DFT results

HSE06+D3, of the electrons alone, at long wavelengths predicts that molybdenum(IV) selenide in R3m has a Δn of 1.113 and a refractive index of 3.680. In the lab, MoSe2 (P63/mmc) shows a refractive index of 4.22. In the lab, MoSe2 (layered, uniaxial, P63/mmc) shows a size of the birefringence of 1.44 (at 1550 nm, optically negative, spectroscopic ellipsometry).
r2SCAN, of the electrons alone gives WO6S in Pc a Δn of 0.359 and a refractive index of 1.868.
HSE06, of the electrons alone, at long wavelengths gives ScHgO2F in Pmmm a Δn of 0.454 and a refractive index of 1.804.
r2SCAN, of the electrons alone, at long wavelengths gives strontium bismuth oxide (SrBi2O4) in R-3m a Δn of 0.229 and a refractive index of 2.126.
r2SCAN, of the electrons alone gives La2SiCl2 in R-3m a Δn of 1.773 and a refractive index of 3.308.
r2SCAN, of the electrons alone predicts that TlOCN in Ima2 has a Δn of 0.075 and a refractive index of 1.926.
r2SCAN, of the electrons alone, at long wavelengths predicts that sodium trifluoroberyllate in R-3c has a Δn of 0.012 and a refractive index of 1.336.
r2SCAN, of the electrons alone, at long wavelengths predicts that RbCl5 in Cm has a Δn of 0.447 and a refractive index of 1.751.
r2SCAN, of the electrons alone, at long wavelengths predicts that PbTeO3 in P21/m has a Δn of 0.185 and a refractive index of 2.244. When PbTeO3 (plumbotellurite, α, orthorhombic) is measured, the refractive index is 2.23 (at 589 nm).
r2SCAN, of the electrons alone, at long wavelengths predicts that potassium mercury arsenide (K4HgAs2) in R-3m has a Δn of 0.504 and a refractive index of 2.176.
r2SCAN, of the electrons alone gives cubic perovskite cesium calcium tribromide a Δn of 0.000 and a refractive index of 1.707.
r2SCAN, of the electrons alone, at long wavelengths predicts that ScOBr in Pmmn has a Δn of 0.214 and a refractive index of 1.943.
r2SCAN, of the electrons alone gives YSeCl in Pmmn a Δn of 0.445 and a refractive index of 2.117.
r2SCAN, of the electrons alone, at long wavelengths predicts that dithallium oxide in R-3m has a Δn of 0.284 and a refractive index of 3.442.
HSE06, of the electrons alone, at long wavelengths gives BiBO3 in R3 a Δn of 0.080 and a refractive index of 1.952.
r2SCAN, of the electrons alone, at long wavelengths predicts that Cd2P3I in C2/c has a Δn of 0.021 and a refractive index of 3.043.
r2SCAN, of the electrons alone, at long wavelengths gives Lu2AsO4N3 in P-1 a Δn of 0.237 and a refractive index of 1.921.
r2SCAN, of the electrons alone, at long wavelengths gives dilithium tetrafluoroberyllate in Ama2 a Δn of 0.011 and a refractive index of 1.286. In experiments on Li2BeF4 (rhombohedral, R-3), the size of the birefringence is 0.006 and the refractive index is 1.3.
r2SCAN, of the electrons alone predicts that lead magnesium selenide (PbMgSe2) in Pmmn has a Δn of 0.541 and a refractive index of 3.159.
r2SCAN, of the electrons alone, at long wavelengths gives potassium orthomolybdate in C2/m a Δn of 0.011 and a refractive index of 1.626.
r2SCAN, of the electrons alone predicts that magnesium carbodiimide in R-3m has a Δn of 0.508 and a refractive index of 1.794.
HSE06, of the electrons alone, at long wavelengths predicts that Li3BrF6 in Cm has a Δn of 0.183 and a refractive index of 1.480.
r2SCAN, of the electrons alone, at long wavelengths predicts that HfNF in Pmmn has a Δn of 0.777 and a refractive index of 2.242.
r2SCAN, of the electrons alone predicts that thallium mercury bromide (Tl3HgBr5) in P4/mmm has a Δn of 0.077 and a refractive index of 2.371.